DFT results

Task: estimate the PBE+D3(BJ) result for a nanosheet of monoclinic Hf2VSe6 (hafnium vanadium selenide) (C2/m, no. 12) (2 ML).
Answer: work function 5.43 eV

Task: estimate the GGA-PBEsol result for trigonal ordered Ge0.25Si0.75 (P3m1, no. 156).
Answer: formation energy 0.02 eV per atom

Q: What does GGA-PBEsol give for the (100) tetragonal hafnium(IV) oxide surface (3.6 Å thick film)?
A: The ionization energy is 6.10 eV.

Q: What does r2SCAN0+D4 give for rock-salt calcium monosulfide (Fm-3m, no. 225)?
A: The theoretical widest gap near the Fermi level is 4.316 eV and the theoretical gap between filled and empty levels is 4.316 eV.
Experimentally, it has a band gap of 4.41 eV.

Q: What does GGA-PBE give for tetragonal ordered Hf0.25Ti0.75O2 (I-42m, no. 121)?
A: The highest zone-centre vibration of the computed cell is 777.2 cm⁻¹.

Task: estimate the rSCAN result for neutral antisite Sn on the Se sublattice (SnSe) (next to 3 Sn) in trigonal SnHfS2Se2 (P3m1, no. 156) (relative to the pure elements, supercell of 24 atoms) (remark: doubtful: it includes the strain energy of another functional's geometry).
Answer: formation energy 1.83 eV

Task: estimate the GGA-PBE result for Nb-site Ta (TaNb) in trigonal Nb-W-Al compound NbWAl10 (P312, no. 149) (substituted fraction x = 1/4) (remark: doubtful).
Answer: density of states within about 0.4 eV of the Fermi level 0.288 states/eV per atom

Q: What does B3LYP give for a neutral Cu interstitial defect (Cu_i) in trigonal GeSi5C6 (P3m1, no. 156) (48-atom supercell)?
A: The theoretical widest gap near the Fermi level is 2.772 eV and the theoretical gap between filled and empty levels is 0.000 eV.

Task: estimate the MACE-MPA-0 (machine-learned potential) result for a (010)-oriented surface of orthorhombic TiIrO4 (titanium iridium oxide) (Cmmm, no. 65) (9.7 Å thick film).
Answer: surface energy 0.60 J/m²

Q: What does GGA-PBEsol give for In-site Sn (SnIn) (next to 4 P) in rhombohedral ordered In0.4Al0.6P0.8As0.2 (R3m, no. 160) (substituted fraction x = 1/8)?
A: The substitution energy is 1.07 eV.

Q: What does r²SCAN give for the (010) surface of In2Ga2AlP5 (Cm) (4.0 Å film)?
A: The surface energy is 0.65 J/m².

Q: What does PBE0@PBE give for rhombohedral ordered Cd0.5Zn0.5Te (R3m, no. 160)?
A: The theoretical smallest direct gap is 2.254 eV.

Task: estimate the GGA-PBEsol result for monoclinic ordered Al0.25Ga0.75As (Cm, no. 8).
Answer: theoretical smallest direct gap 0.761 eV
Experiment gives Al0.25Ga0.75As (alloy, F-43m) a band gap of 1.81 eV (film, 300 K, direct, reflectivity).

Q: What does r²SCAN give for a neutral N interstitial in ZrN (P63/mmc) (36-atom cell)?
A: The density of states within about 0.4 eV of the Fermi level is 0.239 states/eV per atom.

Task: estimate the LDA result for WSiC2 (P63mc).
Answer: density of states within about 0.4 eV of the Fermi level 0.453 states/eV per atom

Q: What does HSE give for 4H-gallium monoselenide?
A: The theoretical smallest direct gap is 1.673 eV.
In the lab, GaSe (P63mc) shows a band gap of 3.0 eV (film, 2 layers, 77 K, scanning tunnelling spectroscopy).

Q: What does SevenNet-0 (machine-learned potential) give for monoclinic ordered ScTa0.5Nb0.5O4 (P2, no. 3)?
A: The elastic Debye temperature is 477.7 K.

Q: What does PBE+U give for Ni4SiGeO8 (F-43m) (remark: doubtful: it includes the strain energy of another functional's geometry)?
A: The energy of mixing from Ni2GeO4 and Ni2SiO4 in the Fd-3m structure is 4.012 meV/atom.

Q: What does r²SCAN give for a (11-20)-oriented surface of rhombohedral NaMoO2 (sodium molybdenum oxide) (R-3m, no. 166) (8.5 Å thick film)?
A: The work function is 2.30 eV.

Task: estimate the GGA-PBEsol result for Ag-site Zn (ZnAg) (site 1 of 2) in epsilon-SnAg3 (Pmmn, no. 59) (substituted fraction x = 1/24).
Answer: density of states within about 0.4 eV of the Fermi level 0.275 states/eV per atom

Task: estimate the GGA-PBE result for rhombohedral ordered Mg0.2Cd0.8Se (R3m, no. 160) (remark: without LO-TO splitting).
Answer: highest zone-center phonon 287 cm⁻¹

Task: estimate the GGA-PBE result for a neutral In-on-Sb antisite in InGaPSb (P2221) (32-atom cell, from the pure elements) (remark: doubtful).
Answer: formation energy 1.18 eV

Q: What does r²SCAN give for a nanosheet of ordered In0.5Ga0.5Se?
A: The electron affinity is 4.10 eV.

Q: What does GGA-PBE give for orthorhombic ordered Ge0.25Si0.75O2 (Pmmm, no. 47)?
A: The lattice constant a is 2.742 Å, the lattice constant b is 6.057 Å, the lattice constant c is 6.088 Å, the density is 4.678 g/cm³, the mean distance to the nearest neighbour is 1.796 Å and the mean distance from Ge to its 6 nearest neighbours is 1.870 Å.